- bixbyite indium sesquioxide in No. 206, +1.5% isotropic strain within the (111) plane: PET-MAD-S 1.6+D3(BJ) (machine-learned potential) volume 13.2 Å³/atom [expt.: unstrained In2O3 (Ia-3): volume = 12.94 Å³/atom (diffraction)]
- ZnMgSe2 in No. 156, -3% axial strain in the [0001] direction: WC volume 24.7 Å³/atom
- TiTaHfSi6 in No. 3: DFT (r2SCAN) volume 14.8 Å³/atom
- MnInCaF6 in No. 149: DFT (PBEsol) (remark: doubtful) volume 16.6 Å³/atom
- Be4Zn2S3Se3 in P3m1: PET-OMAD-S (machine-learned potential) volume 17.3 Å³/atom
- ZnCd3Te4 in No. 25: WC volume 32.3 Å³/atom
- Al2GaZr in No. 139: DFT (r2SCAN) volume 17.5 Å³/atom
- PdMg5 in No. 123: EAM (force field) (remark: doubtful: it relaxed to a cell whose proportions differ from the given one's by over 8%) volume 21.2 Å³/atom
- Sn2Ir2Cd in No. 164, +3% isotropic strain within the (0001) plane: DFT (r2SCAN) volume 20.0 Å³/atom
- Sc3Te2Se in No. 164: DFT (r2SCAN) volume 23.8 Å³/atom
- TaZrScO6 in No. 102, -2.4% isotropic strain within the (001) plane: hybrid DFT (HSE06) volume 11.7 Å³/atom
- chalcopyrite silver aluminium telluride, +0.8% axial strain in the [110] direction: DFT (PBEsol) volume 29.9 Å³/atom [expt.: unstrained AgAlTe2 (I-42d): volume = 29.31 Å³/atom (diffraction)]
- Pd4Mo in No. 87, +1% isotropic strain within the (001) plane: DFT (r2SCAN) volume 14.9 Å³/atom
- Ti2HfN2 in No. 71: DFT (r2SCAN) volume 12.3 Å³/atom
- MgAgGaSe2S in P1: PET-OMat-S (machine-learned potential) volume 25.0 Å³/atom
- Zr2Nb2Cu in I4/mmm: DFT (PBEsol) volume 18.1 Å³/atom